Calculated properties

BiSbSe$_{3}$, two-dimensional crystal, 2L, parallel, top-layer Se over bottom-layer Sb by MS2 (remark: doubtful) → E$_{vac}$ − E$_{CBM}$ 4.91 eV
Th$_{2}$SiGeTe$_{2}$ (P4/mmm), superlattice with a 1 + 1 repeat by DFT (r2SCAN) → computed energy band gap 0.00 eV
GaAlP$_{2}$ (gallium aluminum phosphide) (Pmc2$_{1}$) by DFT-LDA → electron band mass 0.30 m0
zinc blende gallium(III) arsenide by PET-MAD-S 1.6 (machine-learned potential) → theoretical Vickers hardness (H$_{v}$, empirical model) 6.156 GPa, longitudinal sound speed in the polycrystalline material 4.718 km s⁻¹, isotropic aggregate V$_{S}$ 2.784 km s⁻¹, Θ$_{D}$ (elastic) 323.7 K; vs measured: microindentation hardness = 721 kgf/mm², or 7.07 GPa, longitudinal speed of sound = 5.2 km/s (293 K), transverse speed of sound = 3.35 km/s (300 K), Debye temperature = 360 K (effective value at 300 K)
Cs-K-Na-Au compound CsKNa$_{2}$Au$_{4}$ (Pmmm), superlattice with a 1 + 1 repeat by WC → density of electronic states g(E) within roughly 0.4 eV on either side of the Fermi level 0.144 states/eV per atom
Mo-Ni compound MoNi$_{3}$ (Pmmn) by MACE-MPA-0 (machine-learned potential) → atomic volume 12.0 A^3/atom; vs measured: volume = 11.90 Å³/atom (diffraction)
Al$_{3}$Ga$_{3}$As$_{2}$Sb$_{4}$ (Pm), superlattice with a 1 + 1 repeat by DFT (r2SCAN) → computed energy band gap 0.19 eV
Mg$_{3}$Zn$_{3}$SSe$_{5}$ (Cm), superlattice with a 1 + 1 repeat by PET-OMat-S (machine-learned potential) → Voigt–Reuss–Hill shear modulus 20.76 GPa, E$_{Hill}$ 54.81 GPa, ω$_{max}$(Γ) of the simulation cell 312.9 cm^-1, isotropic Poisson ratio (VRH) 0.320, longitudinal sound speed in the polycrystalline material 4.480 km s⁻¹, isotropic aggregate V$_{S}$ 2.305 km s⁻¹
fcc elemental silver by PW91 (remark: doubtful) → density of electronic states g(E) within roughly 0.4 eV on either side of the Fermi level 0.267 states/eV per atom
cadmium(II) fluoride, two-dimensional crystal by DFT-LDA → valence band maximum below the vacuum level 9.18 eV
cubic CsPbF3 (Pm-3m) by DFT (PBE) → formation enthalpy -2.53 eV per atom
Mn$_{2}$Al$_{2}$SiGe (P4mm), superlattice with a 1 + 1 repeat by BLYP (remark: doubtful: it includes the strain energy of another functional's geometry) → formation enthalpy -0.15 eV per atom
PbGeZn$_{2}$O$_{4}$ (P4mm), superlattice with a 1 + 1 repeat by MS2 → computed energy band gap 1.25 eV
cadmium(II) chloride, two-dimensional crystal, 180°-twisted bilayer with Cl directly above non-interfacial Cl by PET-OMAD-S+D3(BJ) (machine-learned potential) → interlayer binding energy of the bilayer 0.261 J/m2
germanium diselenide, two-dimensional crystal, 180°-twisted bilayer with Se directly above non-interfacial Se by DFT-LDA → computed energy band gap 0.00 eV
yttrium scandate (P6$_{3}$/mmc) by MACE-MPA-0 (machine-learned potential) → atomic volume 13.9 A^3/atom
Y$_{4}$AlInN$_{6}$ (yttrium aluminum indium nitride) (Pmmm), superlattice with a 1 + 1 repeat by DFT (PBE) → avg. distance from Al to its 6 NNs 2.303 Å
InGaN$_{2}$ (indium gallium nitride) (Cm) by LDA (VWN) → computed energy band gap 0.34 eV; vs measured: In0.5Ga0.5N (alloy, wurtzite, P63mc): band gap = 1.75 eV (film, 295 K, optical absorption)
PbHgTe$_{2}$ (lead mercury telluride), two-dimensional crystal by DFT-LDA → E$_{vac}$ − E$_{CBM}$ 4.99 eV
orthorhombic potassium niobium oxide by DFT (PBE) → a-axis length 3.983 Å, lattice parameter b 5.789 Å, c lattice constant 5.824 Å, density ρ 4.451 g/cm^3, nearest-neighbor distance averaged over all atoms 2.076 Å, avg. distance from Nb to its 6 NNs 2.041 Å; vs measured: a = 4.007 Å (perovskite, on the paper's own axes), density = 4630 kg/m³ (single crystal)
In$_{3}$Ga$_{3}$P$_{2}$As$_{2}$Sb$_{2}$ (Pmn2$_{1}$), superlattice with a 2 + 2 repeat by DFT (r2SCAN) → formation enthalpy -0.31 eV per atom
Mo-Ir-Pt compound Mo$_{6}$IrPt (P$\bar{4}$m2), superlattice with a 2 + 2 repeat by DFT (PBEsol) → density of electronic states g(E) within roughly 0.4 eV on either side of the Fermi level 1.047 states/eV per atom
SnSiGe (Pmma), superlattice with a 1 + 1 repeat by RPBE → atomic volume 27.2 A^3/atom
Hf-Zr-V-Re compound HfZrV$_{2}$Re$_{2}$ (Imm2), superlattice with a 1 + 1 repeat by DFT (PBEsol) → density of electronic states g(E) within roughly 0.4 eV on either side of the Fermi level 0.632 states/eV per atom
Mg$_{2}$Cu$_{2}$SnSb (magnesium copper tin antimonide) (P$\bar{4}$m2), superlattice with a 1 + 1 repeat by DFT (r2SCAN) → density of electronic states g(E) within roughly 0.4 eV on either side of the Fermi level 0.241 states/eV per atom
PdNiSi$_{2}$ (palladium nickel silicide) (Pmmn) by optB88-vdW → density of electronic states g(E) within roughly 0.4 eV on either side of the Fermi level 0.300 states/eV per atom
cubic barium tin oxide (Pm$\bar{3}$m) by DFT (PBEsol) → a-axis length 4.135 Å, density ρ 7.140 g/cm^3, nearest-neighbor distance averaged over all atoms 2.239 Å, avg. distance from Sn to its 6 NNs 2.068 Å; vs measured: a = 4.117 Å (cubic), density = 7.24 g/cm³ (cubic, 298 K)
InGaSSe, two-dimensional crystal, 2L, parallel, top-layer Se over bottom-layer In by r2SCAN+D3(BJ) (remark: doubtful) → E$_{vac}$ − E$_{CBM}$ 4.76 eV
Ti$_{6}$AlInC$_{2}$ (titanium aluminum indium carbide) (Pmma), superlattice with a 2 + 2 repeat by PET-OMAD-S (machine-learned potential) → K$_{0}$ 147 GPa
MnFe3Ni3Co (Amm2), 1 + 1 superlattice by r2SCAN+rVV10 → magnetic moment per atom 2.10 Bohr magnetons per atom
hcp iridium (P6$_{3}$/mmc) by DFT (PBEsol) → atomic volume 14.1 A^3/atom; vs measured: Ir (Fm-3m): volume = 14.15 Å³/atom (diffraction)
hafnium disulphide, two-dimensional crystal, double layer, interlayer rotation 180°, S at the Hf top site by PBE+D3(BJ) → interlayer binding energy of the bilayer 0.355 J/m2